{"compound": "B2 PdCu", "space_group": "Pm-3m", "method": "EAM (force field)", "atomic volume [Å³ per atom]": 14, "observed": "volume = 13.34 Å³/atom (diffraction)"}
{"compound": "NbTaAl", "space_group": "Imma", "system": "lattice parameters set to NbWAl values", "method": "PBEsol+DMFT", "maximum long-time d-shell magnetic moment in the paramagnetic phase [μB]": 0.129, "highest instantaneous on-site magnetic moment of the d electrons [μB]": 1.743, "quasiparticle mass enhancement": 1.073}
{"compound": "CdHgS₂", "space_group": "P3m1", "method": "HSE12", "calculated min. direct gap [eV]": 1.395}
{"compound": "LuTi₂Al₄", "space_group": "I4/mmm", "method": "PBEsol+DMFT", "maximum long-time d-shell magnetic moment in the paramagnetic phase [μB]": 0.328, "highest instantaneous on-site magnetic moment of the d electrons [μB]": 1.680, "quasiparticle mass enhancement": 1.210}
{"compound": "NbW3", "space_group": "Immm", "method": "mBEEF", "density of electronic states g(E) within roughly 0.2 eV on either side of the Fermi level [states/eV per atom]": 0.377, "energy difference ΔE with respect to the Fm-3m phase [meV atom⁻¹]": 9.36}
{"compound": "MnAl₂", "space_group": "P4/mmm", "method": "HSE06", "density of electronic states g(E) within roughly 0.2 eV on either side of the Fermi level [states/eV per atom]": 0.334, "near-EF spin polarization [%]": -14.95, "largest on-site spin moment [μB]": 3.562}
{"compound": "InAlWO₆", "space_group": "P-31c", "system": "+3% (0001) biaxial strain, out-of-plane dimension fixed", "method": "PBEsol", "static relative permittivity": 31}
{"compound": "K₂Li₄BiSb", "space_group": "Pmm2", "method": "PBEsol", "remark": "doubtful", "ε∞ (isotropic average)": 7.468, "orientationally averaged refractive index in the long-wavelength limit": 2.733}
{"compound": "Sn₃GeSe₄", "space_group": "Cm", "system": "at 1.5 GPa", "method": "PBEsol", "atomic volume [Å³ per atom]": 28}
{"compound": "WPt₂", "space_group": "I4/mmm", "method": "PBEsol", "remark": "doubtful: the cell is unstable against strain in DFT", "C11 [GPa]": 310.9, "C12 [GPa]": 384.3, "C13 [GPa]": 211.6, "C33 [GPa]": 620.3, "C44 [GPa]": 121.8}
{"compound": "ScGaCO", "space_group": "R-3m", "method": "sX-LDA", "calculated min. direct gap [eV]": 1.913}
{"compound": "Sc2RuNi", "space_group": "P4/mmm", "method": "HSE06", "remark": "without LO-TO splitting", "highest Γ-point phonon frequency [cm^-1]": 320}
{"compound": "BeZn₄S₃Te₂", "space_group": "R3m", "method": "N12-SX", "calculated band gap Eg [eV]": 1.5}
{"compound": "Hf₃Si₂", "space_group": "P4/mbm", "system": "(110) in-plane biaxial strain of -2%", "method": "OFR2", "calculated band gap Eg [eV]": 0.0}
{"compound": "GdAsO₄", "space_group": "I4₁/amd", "method": "r2SCAN", "calculated band gap Eg [eV]": 4.7}
{"compound": "Ti₃Mn₂Fe", "space_group": "P4/mmm", "method": "r2SCAN", "remark": "doubtful", "density of electronic states g(E) within roughly 0.4 eV on either side of the Fermi level [states/eV per atom]": 0.846, "near-EF spin polarization [%]": -49.22, "largest on-site spin moment [μB]": 2.166}
{"compound": "titanite-type CaGe₂O₅", "space_group": "C2/c", "system": "uniaxial strain ε = -3% along [010]", "method": "rigid-ion Morse (force field)", "strain energy Es [meV atom⁻¹]": 7.447, "uniaxial stress σ (positive in tension) [GPa]": -6.495}
{"compound": "SrBaSi", "space_group": "P42/mmc", "method": "SevenNet-0 (machine-learned potential)", "G_VRH [GPa]": 6.36, "Young's modulus (Voigt–Reuss–Hill average) [GPa]": 17.56, "C11 [GPa]": 33.58, "C12 [GPa]": 26.17, "C13 [GPa]": 13.17, "C33 [GPa]": 46.07}
{"compound": "SrPdSn₃", "space_group": "I4mm", "method": "HSE06", "calculated band gap Eg [eV]": 0.0}
{"compound": "ZrRhCoAl", "space_group": "F-43m", "method": "PBEsol", "remark": "not the ground state", "density of electronic states g(E) within roughly 0.2 eV on either side of the Fermi level [states/eV per atom]": 0.569, "mean carrier speed at the Fermi energy [10⁵ m/s]": 3.181, "near-EF spin polarization [%]": 25.58, "G_VRH [GPa]": 63.12, "Young's modulus (Voigt–Reuss–Hill average) [GPa]": 169.5, "C11 [GPa]": 234.6}
{"compound": "Zn₄Cu", "space_group": "I4/mmm", "system": "lattice parameters set to Pt₄Cu values", "method": "HSE06", "calculated band gap Eg [eV]": 0.0}
{"compound": "Cu2PbGeCl6", "space_group": "R-3", "method": "WC", "remark": "doubtful: it includes the strain energy of another functional's geometry", "enthalpy of formation [eV/atom]": -0.7}
{"compound": "CsIBr6", "space_group": "R-3m", "method": "EV93", "hole effective mass (harmonic mean over directions) [m0]": 1.713}
{"compound": "KNaZnS₂", "space_group": "C2/c", "method": "r2SCAN", "calculated band gap Eg [eV]": 2.9}
{"compound": "HfTi₅In₂", "space_group": "Cmmm", "method": "r2SCAN", "density [g cm⁻³]": 7.186, "average nearest-neighbor distance [Å]": 2.892, "cell length a [Å]": 5.815, "cell length b [Å]": 8.850, "length of lattice vector c [Å]": 5.814, "average distance from Ti to its 12 nearest neighbors [Å]": 2.982}
{"compound": "BaSrCu₄O₆", "space_group": "C2/m", "method": "optB86b-vdW", "calculated band gap Eg [eV]": 0.0}
{"compound": "Ba3SnN", "space_group": "Pm-3m", "method": "HSE06", "density of electronic states g(E) within roughly 0.2 eV on either side of the Fermi level [states/eV per atom]": 1.276}
{"compound": "FeNi₂Cu", "space_group": "P4/mmm", "method": "TM", "atomic volume [Å³ per atom]": 11}
{"compound": "SiP", "space_group": "C2/m", "system": "+3% [010] uniaxial strain, lateral dimensions fixed", "method": "r2SCAN+D3(BJ)", "average nearest-neighbor distance [Å]": 2.268, "d_min(P–first shell) [Å]": 2.256, "maximum distance from P to its first-shell neighbors [Å]": 2.299}
{"compound": "Ba3SrAsSbBr2", "space_group": "Pm", "method": "PBEsol", "remark": "doubtful", "ε∞ (isotropic average)": 6.808, "orientationally averaged refractive index in the long-wavelength limit": 2.609}
{"compound": "PdMn3B2", "space_group": "Fmm2", "method": "PBEsol", "net magnetization [μB/atom]": 0.7}
{"compound": "Ti2Ru3RhAl2", "space_group": "I-4m2", "method": "PBEsol", "lowest optical phonon frequency at Γ (imaginary shown as negative) [cm^-1]": 156.8, "phonon contribution to the basal-plane electrical resistivity at 300 K [μΩ-cm]": 20.06, "phonon-limited resistivity along the c axis at 300 K [μΩ-cm]": 13.48, "electron-phonon coupling strength λ": 0.234, "electronic mean free path at T = 300 K [nm]": 9.079}